Simulation summary

formula	symmetry	system	theory	remark	result	lab value
In₂AlNAs₂	P-3m1, #164	-	DFT (PBEsol)	-	ΔHf 0.1 eV atom⁻¹	-
intermetallic FeMnPt₃Ni	P4mm, #99	at 6 GPa	r2SCAN-L	not the ground state	magnetic moment per atom 1.3 Bohr magnetons per atom	-
D019 MoIr₃	-	+1.5% uniaxial strain along [1-100]	r2SCAN-L	-	mean atomic volume 15 Å3/atom	unstrained MoIr3 (P63/mmc): volume 14.29 Å³/atom (diffraction)
titanium lead oxide (Ti₃PbO)	Pm-3m, #221	-	r2SCAN meta-GGA	doubtful	mean atomic volume 15 Å3/atom	-
zirconium phosphide (Zr₃P₄)	I-43d, #220	-	SCAN	-	calculated band gap 0.0 eV	-
MgAl2SiO6	R-3	-	MN12-SX	-	calculated minimum vertical band gap 8.239 eV; direction-averaged hole mass mh (harmonic mean) 1.886 m_e	-
Cu4NiAl5	P4/mmm	-	r2SCAN+rVV10	-	ΔHf -0.3 eV atom⁻¹	-
AuAlSiSe₄	I-4, #82	-	v2-sregTM	-	direction-averaged hole mass mh (harmonic mean) 1.000 m_e	-
hafnium cobalt nickel silicide (Hf₂Co₃NiSi₄)	C222, #21	-	SevenNet-l3i5 (machine-learned potential)	-	ΔHf -0.8 eV atom⁻¹	-
Co3Ge2S2	R-3m	-	PET-OMat-S (machine-learned potential)	-	ΔHf -0.3 eV atom⁻¹	-
Pb₃O₄ (lead(II,IV) oxide)	Pbam, #55	+1% uniaxial strain along [100], other dimensions held	DFT (PBEsol)	-	average electron effective mass 0.55 m_e	-
intermetallic LiAg₄	Immm, #71	-	r2SCAN+rVV10	-	electronic DOS in a window of about ±0.2 eV centered on the Fermi energy 0.249 states/eV per atom	-
hafnium nitride (Hf₅N₄)	R-3m, #166	-	r2SCAN meta-GGA	-	electronic DOS in a window of about ±0.2 eV centered on the Fermi energy 0.435 states/eV per atom	-
platinum indium tin antimonide (Pt₆In₂SnSb)	P-6m2, #187	-	DFT (PBEsol)	-	mean atomic volume 19 Å3/atom	-
intermetallic Sr₂CuAuIn₄	Amm2, #38	-	vdW-DF-cx	doubtful	electronic DOS in a window of about ±0.2 eV centered on the Fermi energy 0.431 states/eV per atom	-
Sc₃Sb₂Te	P-3m1, #164	on the lattice of Y3Sb2Te	OFR2	-	electronic DOS in a window of about ±0.2 eV centered on the Fermi energy 0.466 states/eV per atom	-
yttrium zirconium titanium germanide (YZr₄TiGe₄)	P4/m, #83	-	r2SCAN meta-GGA	-	bulk modulus B0 117 GPa	-
intermetallic Ba₂IrAl	R3m, #160	-	r2SCAN meta-GGA	-	mean atomic volume 37 Å3/atom	-
La₄FeCuCo₂Ge₈	Cm, #8	-	PET-OMAD-S (machine-learned potential)	-	mean atomic volume 19 Å3/atom	-
titanium cobalt platinum silicide (Ti₂CoPt₂Si₄)	P-3m1, #164	-	WC	doubtful: it includes the strain energy of another functional's geometry	ΔHf -0.7 eV atom⁻¹	-
V₂CrIr₂CuGa₂	P-4m2, #115	on the lattice of Ti2CrIr2CuGa2	PBEsol+DMFT	-	maximum long-time d-shell magnetic moment in the paramagnetic phase 0.403 μB; largest unscreened (instantaneous) d-shell local moment 2.039 μB; quasiparticle mass renormalization 1.282	-
intermetallic Pd₃Au₂Sn₃	R-3m, #166	-	DFT (PBEsol)	-	theoretical density 12.19 g/cm^3; average nearest-neighbour interatomic distance 2.810 Å; unit-cell parameter a 6.248 Å; c lattice constant 12.93 Å; ⟨dNN⟩ (Au site, 6-fold coordination) 2.810 Å	-
AuSi4Sb2	C2/m	-2% biaxial strain in the (001) plane	DFT (PBEsol)	-	electronic DOS in a window of about ±0.2 eV centered on the Fermi energy 0.304 states/eV per atom; strain-induced change in total energy 9.065 meV atom⁻¹; average in-plane stress (σxx + σyy)/2 (tensile > 0) -3.533 GPa	-
strontium copper zinc antimonide (Sr₂CuZn₂Sb₃)	P6₃/mmc, #194	-	r2SCAN meta-GGA	-	unit-cell parameter a 4.520 Å; c lattice constant 24.30 Å; theoretical density 5.676 g/cm^3; average nearest-neighbour interatomic distance 2.843 Å; minimum distance from Zn to its nearest neighbors 2.710 Å; maximum first-shell bond length around zinc 2.787 Å	-
SiIBr₂	C2/m, #12	on the lattice of GeIBr2	PBEsol+D3(BJ)	-	calculated minimum vertical band gap 3.560 eV	-
C₁₂H₄N₄S₃	Pna2₁, #33	at 4.5 GPa	r2SCAN+D3(BJ)	-	mean atomic volume 10 Å3/atom	C12H4N4S3 (Pna21) at ambient pressure: volume 12.41 Å³/atom (173 K, diffraction)
Ti₃Cr₂C₂N₃	I4mm, #107	at 12 GPa	DFT (PBEsol)	-	relative change in volume ΔV/V0 -3.960 %	-
magnesium iridium copper oxide (Mg₂IrCuO₆)	R3, #146	-	PET-OMat-S (machine-learned potential)	-	elastic tensor component C44 48.56 GPa; VRH Poisson's ratio 0.333; polycrystalline longitudinal elastic wave velocity vl 5.785 km s⁻¹; transverse sound velocity vt of the polycrystalline aggregate 2.893 km s⁻¹; Debye characteristic temperature from elastic data 440.3 K	-
CoPd5	R32	at 3 GPa	DFT (PBEsol)	-	mean atomic volume 14 Å3/atom	-
Pt6GeSi2	Fmmm	-	r2SCAN meta-GGA	-	calculated band gap 0.0 eV	-
delafossite PdCoO₂	R-3m, #166	-	DFT (PBEsol)	-	mean atomic volume 10 Å3/atom	-
Ag3TaS3Te	R3m	-	HSE06 hybrid DFT	-	ΔHf -0.5 eV atom⁻¹	-